{"formula": "AuCuSb2", "sg": "Amm2, #38", "xc": "hybrid DFT (HSE06)", "density of states N(E) averaged over approximately E_F ± 0.2 eV [states/eV per atom]": 0.283, "mean carrier speed at the Fermi energy [10⁵ m/s]": 8.593}
{"formula": "RbRhS2", "sg": "P-3m1, #164", "xc": "PET-OMAD-S (machine-learned potential)", "bulk modulus B_0 [GPa]": 70}
{"formula": "Ti4PAsBi2", "sg": "P2/m", "xc": "rev-vdW-DF2", "density of states N(E) averaged over approximately E_F ± 0.2 eV [states/eV per atom]": 0.682}
{"formula": "Cu2InAlSeS3", "sg": "P1", "xc": "DFT-LDA", "hole eff. mass (directional harmonic avg.) [m0]": 0.374}
{"formula": "K2NaInI4", "sg": "P2/m, #10", "case": "+1.5% axial strain along [010] at fixed cross-section", "xc": "AM05", "calculated minimum direct band gap [eV]": 2.901}
{"formula": "Ta2Co", "sg": "I4/mcm, #140", "case": "ε_biax = -1% in the (110) plane", "xc": "DFT (PBEsol)", "remark": "without LO-TO splitting", "highest optical phonon frequency at Γ [cm^-1]": 344}
{"formula": "Zn5SeTe4", "sg": "I-4m2, #119", "xc": "DFT (r2SCAN)", "hole eff. mass (directional harmonic avg.) [m0]": 0.251}
{"formula": "LaLuCu2O2Se2", "sg": "P4mm, #99", "case": "+2% equibiaxial strain in (100), other strain components zero", "xc": "hybrid DFT (HSE06)", "calculated minimum direct band gap [eV]": 1.900}
{"formula": "PtPdIn", "sg": "C2/m, #12", "case": "shear strain of +1.8% between the [010] and [001] directions", "xc": "PET-OMAD-S (machine-learned potential)", "energy difference ΔE with respect to the unstrained lattice [meV/atom]": 1.060, "tangential stress [GPa]": 1.166}
{"formula": "ScBiO3", "sg": "Cc", "case": "-1.5% biaxial strain in the (001) plane", "xc": "hybrid DFT (HSE06)", "volume [Å³/atom]": 13.5, "measured": "unstrained ScBiO3 (C2): volume 13.73 Å³/atom (diffraction)"}
{"formula": "AgInSn2", "sg": "Pmm2, #25", "xc": "LAK", "remark": "doubtful", "density of states N(E) averaged over approximately E_F ± 0.2 eV [states/eV per atom]": 0.351}
{"formula": "Sr2CaRuS6", "sg": "I4/m, #87", "xc": "DFT (PBEsol)", "lowest optical phonon frequency at Γ (imaginary shown as negative) [cm^-1]": -75.42}
{"formula": "Cd2HgZnSe4", "sg": "Cm, #8", "xc": "PET-OMat-S (machine-learned potential)", "lowest optical phonon frequency at Γ (imaginary shown as negative) [cm^-1]": 26.28}
{"formula": "Pd9CdIn2", "sg": "P-3m1, #164", "xc": "HISS", "volume [Å³/atom]": 16.0}
{"formula": "Rb2CuBi", "sg": "Cmcm, #63", "xc": "DFT (r2SCAN)", "remark": "doubtful", "hole eff. mass (directional harmonic avg.) [m0]": 1.664}
{"formula": "Sc2SbAs", "sg": "R-3m, #166", "xc": "r2SCAN-L", "density of states N(E) averaged over approximately E_F ± 0.2 eV [states/eV per atom]": 0.160, "mean carrier speed at the Fermi energy [10⁵ m/s]": 6.206}